Crystal  Symmetry  System  experiment  Functional  Remark  Result
FeMo$_{2}$  No. 164  P-3m1 order with 67% unlike pairs  -  DFT-LDA  -  density of states N(E) averaged over approximately E$_{F}$ ± 0.4 eV 1.070 states/eV per atom; DOS spin polarization near E$_{F}$ 24.53 %; maximum atom-resolved spin moment 1.710 μB
hexagonal GeSb4Te7  P-3m1  -2.4% biaxial strain in the (0001) plane  -  rVV10  -  strain energy 8.416 meV per atom; mean in-plane stress σ$_{∥}$ (positive = tensile) -1.763 GPa
CdMnTe$_{2}$  No. 8  -  CdMnTe2 (alloy, F-43m): band gap = 2.2 eV (293 K, optical absorption edge)  WC  -  theoretical energy gap 0.91 eV
BrCl$_{3}$K$_{4}$  No. 47  -  -  DFT-LDA  -  hole eff. mass (directional harmonic avg.) 0.910 mₑ
B$_{4}$N$_{3}$P  No. 215  -  -  PBE+D3(BJ)  -  polycrystalline shear modulus in the Voigt-Reuss-Hill approximation 272.2 GPa; VRH-averaged elastic modulus E 617.2 GPa; elastic tensor component C$_{11}$ 578.7 GPa; elastic tensor component C$_{12}$ 132.1 GPa; elastic tensor component C$_{44}$ 310.6 GPa
N$_{2}$O$_{3}$Rb$_{2}$SSe$_{2}$  No. 6  -0.8% biaxial strain in the (001) plane  -  GGA-PBEsol  -  strain energy 0.371 meV per atom; mean in-plane stress σ$_{∥}$ (positive = tensile) -0.163 GPa
Li2VBiO6  R3  -  -  MACE-MPA-0 (machine-learned potential)  -  elastic tensor component C$_{44}$ 18.85 GPa; Poisson's ratio (Voigt–Reuss–Hill average) 0.307; longitudinal sound speed in the polycrystalline material 4.607 km/s; transverse sound velocity v$_{t}$ of the polycrystalline aggregate 2.430 km/s; Debye temperature from elastic constants 360.0 K
MgHgSeTe  R3m  -3% uniaxial strain along [1-100]  -  WC  doubtful: the gap is so narrow that the bands may be crossed or inverted  theoretical energy gap 0.08 eV
Sn2Ga2Te5  P-3m1  on the lattice of Ge2Ga2Te5  -  DFT-LDA  doubtful  density of states N(E) averaged over approximately E$_{F}$ ± 0.2 eV 0.436 states/eV per atom
HfN$_{4}$TiV$_{2}$  No. 10  +2% biaxial strain in the (001) plane  -  GGA-PBEsol  -  first-shell V bond distance (max.) 2.122 Å; strain component in the direction normal to (001) -1.637 %
rutile SnO2  P42/mnm  +0.75% shear strain between [100] and [001]  unstrained SnO2 (rutile (cassiterite), P42/mnm): highest zone-centre phonon = 773 cm⁻¹ (Raman)  MACE-MPA-0+D3(BJ) (machine-learned potential)  without LO-TO splitting  highest phonon wavenumber at q = 0 (without LO–TO splitting) 726 cm^-1
Ge$_{2}$Sc$_{2}$Te$_{5}$  No. 164  -  -  GGA-PBE  -  hole eff. mass (directional harmonic avg.) 0.678 mₑ